DFT results

Formula & Symmetry & Case & observed & Method & Remark & Net moment [μB/atom] \\
\hline
tetragonal CuFeO$_{3}$SeSr$_{2}$ & P4/nmm, #129 & with the lattice vectors of Ca$_{2}$CuFeO$_{3}$Se & - & r2SCAN & - & 0.58 \\
Sb2CrO2S3 & I4/mmm & spins alternating (001) planes & - & PBEsol & - & 0.00 \\
monoclinic MnF$_{3}$ (manganese(III) fluoride) & C2/c, #15 & ↑↑↓↓ spin order & - & PBEsol & - & 0.00 \\
trigonal MnTe$_{2}$ (manganese ditelluride) & P$\bar{3}$m1, #164 & - & - & HSE06 & - & 1.05 \\
tetragonal As$_{2}$MnSr & I4/mmm, #139 & at a pressure of 1.5 GPa & - & r2SCAN & - & 0.00 \\
cubic Ba$_{2}$FeO$_{6}$Pb & Fm$\bar{3}$m, #225 & at a pressure of 6 GPa & - & HSE06 & not the ground state & 0.40 \\
monoclinic CaCl$_{4}$I$_{2}$RbV & C2, #5 & collinear AFM, moments changing sign from one (001) plane to the next & - & WC & - & 0.00 \\
tetragonal PSeU & P4/nmm, #129 & under uniaxial strain of +2.4% in the [001] direction & unstrained PSeU (I4/mmm): saturation moment per atom = 0.3433 μB (5 K, spontaneous moment from easy-axis magnetisation) & PBEsol & - & 0.71 \\